Calculated properties

crystal, space group, system, functional, remark, result, lab value
trigonal Ge2SbAlS5, P3m1, at 1 GPa, rev-vdW-DF2, -, mean atomic volume 20 Å³/atom, -
monoclinic ordered W0.5Mo0.5Si2, C2/m, -2% (001) biaxial strain, PBEsol, -, unit cell dimension a 8.276 angstrom; lattice parameter b 3.131 angstrom; length of lattice vector c 6.431 angstrom; density ρ 8.411 g/cm^3; mean nearest-neighbour (NN) spacing 2.555 angstrom; distance from tungsten to the closest atom in its first coordination shell 2.569 angstrom, -
AlN, -, "[0001] axis strained by +1.6%, remaining dimensions unchanged", LDA, without LO-TO splitting, ω_max(Γ) 715 cm^-1, "AlN (F-43m): highest zone-centre phonon = 646 cm⁻¹ (film, infrared spectroscopic ellipsometry)"
rhombohedral LuFe2O4, R-3m, ISPIN = 1, optB88-vdW, doubtful: it includes the strain energy of another functional's geometry, energy difference E − E(FM start) 605.3 meV per Fe atom, -